Calculated properties

## cubic Fe₃RhN (Pm3̄m), (111) in-plane biaxial strain of -1.6%
PBE results
computed band gap: 0.00 eV

## Sc2O3 (C2/m)
PBE results
lowest q = 0 optical phonon frequency ν_opt (minus sign if imaginary): 99.23 cm^-1

## trigonal ScGe₂SbTe₅ (P3m1)
rVV10 results
bulk modulus B: 41 GPa

## cubic CaY (Pm3̄m), -3% axial strain along [110] at fixed cross-section
PET-MAD-S 1.6 (machine-learned potential) results
lowest q = 0 optical phonon frequency ν_opt (minus sign if imaginary): 172.0 cm^-1

## rhombohedral Zn₅Sn (R32)
PBE results
remark: doubtful: the cells may differ in a second way, such as a distortion that only some of them made, so their differences needn't come from the stated change
density of states N(E) averaged over approximately E_F ± 0.2 eV: 0.261 states/eV per atom

## cubic perovskite CaMoO₃, lattice parameters set to SrMoO₃ values
r2SCAN results
density of states N(E) averaged over approximately E_F ± 0.2 eV: 0.366 states/eV per atom

## orthorhombic perovskite strontium hafnate (Pnma)
PBEsol results
atomic volume: 13.4 Å^3/atom

## Mo2S3Se (P3m1), -1% uniaxial strain along [1-100]
MACE-MPA-0+D3(BJ) (machine-learned potential) results
atomic volume: 18.2 Å^3/atom

## tetragonal InAlSb₂ (P4̄m2)
HSE06 results
computed minimum direct band gap: 1.149 eV

## trigonal BaCa₂F₆ (P3̄m1)
PBEsol results
elastic stiffness constant C33: 121.5 GPa
elastic stiffness constant C44: 39.30 GPa

## 2H-tungsten diselenide, (0001) in-plane biaxial strain of +2.4%
PET-OMAD-S+D3(BJ) (machine-learned potential) results
strain energy per atom: 16.76 meV/atom
mean in-plane stress σ_∥ (positive = tensile): 5.703 GPa

## hexagonal WMoRu₆ (P6̄m2), (112̄0) in-plane biaxial strain of -3%
PBE results
computed band gap: 0.00 eV

## rhombohedral LaAgO₂ (R3̄m), uniaxial [0001] strain of +1%
HSE06@PBE results
computed minimum direct band gap: 4.514 eV

## cubic titanium(IV) sulfide (Fm3̄m), at a pressure of 4 GPa
GFN1-xTB (tight binding) results
remark: doubtful
enthalpy with the P42/nmc phase taken as zero: -0.150 meV/atom

## CaCl2-type calcium bromide (Pnnm), (100) in-plane biaxial strain of -1.2%
PBEsol results
computed band gap: 4.46 eV

## rhombohedral Si₅C₃Ge₂ (R3m), at a pressure of 2.5 GPa
LDA results
remark: doubtful: the k-mesh, or the interpolation on it, may be too coarse
density of states N(E) averaged over approximately E_F ± 0.2 eV: 0.208 states/eV per atom

## ferroelectric orthorhombic zirconium oxide, uniaxial [010] strain of -1.5%
rigid-ion Morse (force field) results
atomic volume: 11.3 Å^3/atom
measured: unstrained ZrO2 (Pca21): volume = 11.28 Å³/atom (diffraction)

## orthorhombic Mn₂Fe₂PtNi₃ (Amm2), +1% axial strain along [100] at fixed cross-section
WC results
density of states N(E) averaged over approximately E_F ± 0.2 eV: 0.867 states/eV per atom
spin polarisation of the electronic states near the Fermi level: -33.02 %
largest atomic spin magnetic moment: 3.136 μ_B

## tetragonal Ba₃Zr₂O₇ (I4/mmm), [110]–[001] shear strain: +4.5%
rigid-ion Morse (force field) results
strain energy per atom: 4.035 meV/atom
tangential stress: 1.811 GPa

## Bi4SeS (P-3m1)
rev-vdW-DF2 results
computed band gap: 0.00 eV

## zinc-blende GaN (F-43m), -2.4% biaxial strain in the (110) plane
PBE results
computed minimum direct band gap: 1.541 eV
measured: unstrained GaN (zincblende, F-43m): band gap = 3.23 eV (direct, modulated photoreflectance)

## hexagonal ferrous selenide (P6₃/mmc), uniaxial [11̄00] strain of +1.5%
LDA results
net spin moment: 0.81 μB/atom

## trigonal TiPtS₂Se₂ (P3̄m1)
PBE+D3(BJ) results
atomic volume: 19.2 Å^3/atom

## rhombohedral silver tantalate (R3̄c)
HSE03 results
computed band gap: 3.06 eV

## orthorhombic BaSrZr₂O₆ (Amm2)
PBE results
electron band mass: 0.53 m₀

## orthorhombic ZrTiVSi₃ (Amm2), [001]–[010] shear strain: +2.25%
PBE results
density of states N(E) averaged over approximately E_F ± 0.2 eV: 0.477 states/eV per atom

## γ-cuprous bromide (F4̄3m)
rSCAN results
atomic volume: 22.8 Å^3/atom
measured: volume = 23.03 Å³/atom (diffraction)

## wurtzite cadmium telluride (P6₃mc)
PBEsol results
remark: doubtful
average high-frequency dielectric constant: 8.665
static refractive index n(0) averaged over directions: 2.944
measured: CdTe (F-43m): refractive index = 2.7 (mid-IR optics); CdTe (sphalerite, F-43m): electronic permittivity = 7.21

## PtIrSi2 (Pmn21)
PBE results
density of states N(E) averaged over approximately E_F ± 0.2 eV: 0.145 states/eV per atom

## 21R-silicon carbide
PBEsol results
atomic volume: 10.5 Å^3/atom
measured: SiC (P3m1): volume = 10.35 Å³/atom (diffraction)

## monoclinic Hf₄CN₃ (C2/m), initial symmetry C2/m, configuration 2
r2SCAN results
minimum Hf–neighbor distance d_min: 2.227 Å

## cubic BaBrI (F4̄3m), at a pressure of 4 GPa
PBE+D3(BJ) results
lowest q = 0 optical phonon frequency ν_opt (minus sign if imaginary): 107.0 cm^-1